Calculated properties

Yb$_2$InGe$_2$ in P4/mbm, no. 127 / a learned potential, quasi-harmonic to first order, on a structure that the potential relaxed and DFT didn't / average linear thermal expansion coefficient at 300 K (machine-learning potential): 21.4 10⁻⁶/K / Grüneisen parameter γ at 300 K (MLIP): 1.79 / thermal pressure coefficient at 300 K from a machine-learning potential: 3.25 MPa/K / linear thermal expansion coefficient along the a axis at 300 K from a machine-learning potential: 22.1 10⁻⁶/K / b-axis CTE at 300 K (ML potential): 22.1 10⁻⁶/K / α$_c$ (300 K, MLIP): 20.2 10⁻⁶/K
Nb$_4$C$_3$ in Pm-3m, no. 221 / r2SCAN / solar-weighted absorptance of a planar surface: 43 % / Q$_{LSP}$ (−ε′/ε″) at 633 nm: 0.00 / spectral reflectance at 633 nm: 47 % / daylight transmittance at a film thickness of 10 nm: 25 % / polarised reflectance contrast ΔR at 633 nm: 0 points / ratio of the second-largest to the largest principal plasma energy: 1
Li$_2$PtH$_2$ in Immm, no. 71, wavelength: 633, thickness: 10 / r2SCAN / minimum plasma energy over polarizations: 0.99 eV / ratio of the second-largest to the largest principal plasma energy: 0.80 / optical transmission window width above the lowest-energy plasmon: 0.00 eV / spectral reflectance at 633 nm: 63 % / Q$_{LSP}$ (−ε′/ε″) at 633 nm: 2.30 / CIELAB L*: 83
PdBrCl in P3m1, no. 156 / G₀W₀@r2SCAN / minimum direct G0W0 band gap (r2SCAN starting point): 2.31 eV / r2SCAN-based G0W0 direct–fundamental gap difference: 0.06 eV
Sc$_2$Cu$_4$As$_5$ in I4/mmm, no. 139 / r2SCAN+rVV10 / EFG asymmetry parameter η at Sc: 0.00 / nuclear quadrupole coupling constant of ⁴⁵Sc: 3.37 MHz
orthorhombic polyethylene (CH$_2$) / r2SCAN / reflectance at a wavelength of 58.4 nm from time-dependent density functional theory: 9.2 % / reflectance at a wavelength of 30.4 nm from time-dependent density functional theory: 0.49 % / TDDFT absorption depth at 58.4 nm: 11.0 nm / TDDFT absorption depth at 30.4 nm: 48.5 nm
Li2SnSe3 in Cc / r2SCAN+rVV10 / volume: 25.2 Å³/atom; vs measured: volume = 25.08 Å³/atom (173 K, diffraction)
Pd$_3$Bi$_2$S$_2$ in C2/m, no. 12 / r2SCAN+rVV10 / calculated VBM–CBM gap: 0.00 eV
cubic PbHfO$_3$ / r2SCAN+rVV10 / volume: 14.0 Å³/atom; vs measured: PbHfO3 (Pbam): volume = 14.12 Å³/atom (diffraction)
Ba$_3$HfBi$_5$ in P6$_3$/mcm, no. 193 / r2SCAN+rVV10 / ρ: 8.71 g/cm3 / energy above the lowest-energy combination of other phases: 22 meV atom⁻¹ / cohesive energy of the solid: 3.72 eV atom⁻¹ / total DOS at the Fermi energy: 0.70 per eV per atom
Sr$_2$SiSeS$_3$ in P2$_1$, no. 4 / HSE06 / calculated VBM–CBM gap: 4.10 eV
ZrAsS in Immm / r2SCAN / volume: 19.3 Å³/atom
Li$_3$Cu$_2$Be in P4/mmm, no. 123 / r2SCAN / formation energy per atom: -0.01 eV atom⁻¹
TlGaCl$_4$ in I4$_1$/a, no. 88 / PBEsol, harmonic / lowest zone-centre optic phonon wavenumber calculated with PBEsol (negative when imaginary): 25 1/cm / PBEsol maximum zone-center phonon frequency without the nonanalytic term: 349 1/cm / minimum phonon wavenumber over wave vectors that double the unit cell (DFT-PBEsol, negative when imaginary): 16 1/cm / largest imaginary phonon frequency from PBEsol (shown as negative, 0 if none): 0 1/cm / maximum phonon frequency (PBEsol): 379 1/cm / average phonon frequency (PBEsol): 138 1/cm
Ge$_2$MoSe$_2$F$_4$ in P-6m2, no. 187 / HSE06 / calculated lowest direct bandgap: 1.52 eV
BaUO2F4 in I-4 / r2SCAN / total magnetic moment per atom: 0.00 μB/atom